Calculated properties

compound & symmetry & system & functional & remark & result & experiment \\
\hline
PbZnSb4O12 & P-31m & - & SevenNet-l3i5 (machine-learned potential) & without LO-TO splitting & top zone-centre optical mode 643 1/cm & - \\
Cs5RbBr6 & P2/m & -2.4% uniaxial strain along [100], other dimensions held & PBE & - & electron band mass 0.32 m0 & - \\
ordered GaP0.5As0.5 & P3m1, no. 156 & - & r2SCAN & - & calculated band gap 1.3 eV & GaP0.5As0.5 (alloy, F-43m): band gap 2.05 eV \\
Ge3N4 & P31c & -2% biaxial strain in the (10-10) plane & PBEsol & - & electron band mass 0.27 m0 & - \\
FePtPdNi & Pmmm, no. 47 & +1% uniaxial strain along [001] & PBEsol & - & net spin moment 1.2 Bohr magnetons per atom & - \\
LiLaSb2O7 & I-4m2 & - & PW91 & - & volume per atom 15 A^3/atom & - \\
ordered MoS0.5Se1.5 & P-3m1, no. 164 & +1.5% biaxial strain in the (0001) plane, other dimensions held & r2SCAN+D3(BJ) & - & directionally averaged hole effective mass (harmonic mean) 0.901 m0 & - \\
ordered W0.5Mo0.5Se2 & P-6m2, no. 187 & +4.5% biaxial strain in the (0001) plane & vdW-DF-C09 & - & calculated band gap 0.4 eV & W0.5Mo0.5Se2 (monolayer, P63/mmc): optical gap 1.65 eV (monolayer, 12 K, photoluminescence) \\